Computed values

Calculations on α-Bi2SeO5 with HSE06+D3(BJ) yield a calculated minimum vertical band gap of 4.117 eV.

Calculations on Ga2Al3N5 (R3m) (-2.4% biaxial strain in the (0001) plane) with HLE17 yield a calculated minimum vertical band gap of 3.516 eV. Measurements on Ga2Al3N5 (alloy, P63mc) find a band gap of 5.0 eV (film, 10 K, band-edge photoluminescence peak).

Calculations on LaNa2AgI6 (R3, No. 146) (in the unit cell of KNa2LaI6) with PBEsol yield a calculated minimum vertical band gap of 2.958 eV.

Calculations on RuSbS (P2_1/c, No. 14) with HSE06 yield a calculated minimum vertical band gap of 1.723 eV.

Calculations on SnZrO4 (Cmmm, No. 65) with PBEsol yield a calculated minimum vertical band gap of 2.149 eV.

Calculations on Cu2InScO4 (C2/m) with HSE06 yield a calculated minimum vertical band gap of 2.741 eV.

Calculations on full-Heusler TaFe2Al (Fm-3m) (+1.6% biaxial strain in the (110) plane) with HSE12s yield a calculated minimum vertical band gap of 1.611 eV.

With HSE06, we obtain for Mg2CdZnO4 (I-42m) (+2.4% biaxial strain in the (001) plane) a calculated minimum vertical band gap of 2.995 eV.

Calculations on NaAl2BiO6 (R3) with WC yield a calculated minimum vertical band gap of 0.908 eV.

With HSE06, we obtain for Rb2H2Te (C2/c, No. 15) a calculated minimum vertical band gap of 3.989 eV.

With TM, we obtain for CNH6F (R3m, No. 160) ((0001) in-plane biaxial strain of +1%) a calculated minimum vertical band gap of 6.404 eV.

With r2SCANh, we obtain for K2GeBr4 (C2/m, No. 12) a calculated minimum vertical band gap of 3.432 eV.